Simulation summary

Compound; Symmetry; Case; Method; Remark; Result; experiment
tetragonal Fe2P; I4/mcm, no. 140; -; r²SCAN; -; "density of states within about 0.4 eV of the Fermi level 0.669 states/eV per atom; spin polarisation near the Fermi level -33.96 %; largest spin moment on one atom 1.743 μB"; Fe2P (P-62m): ordered moment 1.7 μB (single crystal, for Fe, 77 K, polarized neutron diffraction at liquid-nitrogen temperature)
orthorhombic PbCdK2; Cmcm, no. 63; -; r²SCAN; -; lowest optical phonon at the zone centre (negative if imaginary) 38.55 cm⁻¹; -
La2FeRhO6; R-3; -; SCAN; doubtful; hole mass (harmonic mean over directions) 2.584 m_e; -
Au12Zn3Cu; Im-3m; +2.4% biaxial strain in the (001) plane, other dimensions held; r²SCAN; doubtful; energy relative to the unstrained cell 16.38 meV/atom; -
MnGe3SSe3; Cm; -; GGA-PBEsol; not the ground state; largest spin moment on one atom 4.190 μB; -
tetragonal CrV8; I4/mmm, no. 139; -; MACE-MPA-0 (machine-learned potential); -; formation energy -0.02 eV per atom; -
orthorhombic SrSiOSe2; P212121, no. 19; -; HSE; doubtful: it includes the strain energy of another functional's geometry; formation energy -1.95 eV per atom; -
monoclinic SrSbO3; C2/m, no. 12; -; GGA-PBEsol; -; formation energy -2.15 eV per atom; -